DFT results

With r²SCAN, we obtain for D0a MoNi3 a computed Eg of 0.00 eV.
Calculations on K2CuInCl6 (Fm-3m, no. 225) with HSE06 yield a computed Eg of 1.26 eV.
With DD-r²SCANH with spin-orbit coupling, we obtain for Mg2NbN3 (Cc) a computed Eg of 2.68 eV.
Calculations on Cu2V4O11 (P-1, no. 2) with r²SCAN yield a computed Eg of 0.00 eV.
Calculations on K4MgTe3O12 (R-3m, no. 166) with DD-r²SCANH with spin-orbit coupling yield a computed Eg of 4.89 eV.
Calculations on Li2Mg4GeAs2 (Imm2, no. 44) with HSE06 yield a computed Eg of 1.15 eV.
Calculations on KCuThS3 (Cmcm, no. 63) with DD-r²SCANH with spin-orbit coupling yield a computed Eg of 3.53 eV. Measurements on it find an optical gap of 2.95 eV (at an unstated temperature, by optical spectroscopy).
With r²SCAN+rVV10, we obtain for Sr2Cu3O4I2 (I4/mmm, no. 139) a computed Eg of 0.09 eV.
Calculations on Th2Se3S (P21/m) with HSE06 yield a computed Eg of 1.16 eV.
With HSE06, we obtain for K3Au3Bi2 (P-3m1, no. 164) a computed Eg of 1.75 eV.
Calculations on Hg3CoO2F6 (R-3m, no. 166) with r²SCAN+rVV10 yield a computed Eg of 0.00 eV.
With r²SCAN+D3, we obtain for PtHg4Cl2 (I4/mcm, no. 140) a computed Eg of 0.00 eV.